Simulation summary

With DFT-PBEsol, we obtain for WNb3Hf2N6 (Amm2, #38) an atomic volume of 11 Å^3/atom.
Calculations on Al2Na2As3 (P21/c, #14) with DFT-HSE06 yield an atomic volume of 23 Å^3/atom. When it is measured, the volume is 22.70 Å³/atom (diffraction).
With DFT-PBEsol, we obtain for Ti2Pt3 (Cmcm) an atomic volume of 15 Å^3/atom.
With SCAN+rVV10, we obtain for ordered In0.5Al0.5BP2 (P3m1, #156) ((0001) in-plane biaxial strain of -3%) an atomic volume of 16 Å^3/atom.
Calculations on GaInNAs (Pmm2, #25) with DFT-r2SCAN yield an atomic volume of 19 Å^3/atom.
With MACE-MPA-0 (machine-learned potential), we obtain for WV3Si2C6 (P3m1, #156) (P3m1 configuration, 0% heteroatomic pairs) an atomic volume of 11 Å^3/atom.
With DFT-r2SCAN, we obtain for Ca2Au2Ag3 (C2/m) an atomic volume of 22 Å^3/atom.
Calculations on SiS2 (C2) with TM yield an atomic volume of 27 Å^3/atom. Experiment gives SiS2 (I-42d) a volume of 21.34 Å³/atom (diffraction).
Calculations on Zn2Ba2PSbO (Cm, #8) with DFT-r2SCAN yield an atomic volume of 24 Å^3/atom.
With DFT-r2SCAN, we obtain for MoPtO4 (P2/c, #13) an atomic volume of 11 Å^3/atom.
With DFT-PBEsol, we obtain for CdK2Ge (Cmcm, #63) (pressurized to 1 GPa) an atomic volume of 31 Å^3/atom.
Calculations on InZr2N (P63/mmc, #194) ([0001] axis strained uniaxially by -0.5%) with DFT-r2SCAN yield an atomic volume of 17 Å^3/atom.
With GAM, we obtain for Al2Cu3CoHf2 (P3m1, #156) ([11-20] axis strained uniaxially by -1.6%) an atomic volume of 15 Å^3/atom.
With r²SCAN+D3(BJ), we obtain for carbon monoxide (Pnma, #62) (pressurized to 2 GPa) an atomic volume of 16 Å^3/atom.
Calculations on Cd6PtSr (P4/mmm, #123) with MACE-MPA-0 (machine-learned potential) yield an atomic volume of 26 Å^3/atom.
Calculations on C8H6N2O2Se4 (P-1) with BEEF-vdW yield an atomic volume of 15 Å^3/atom.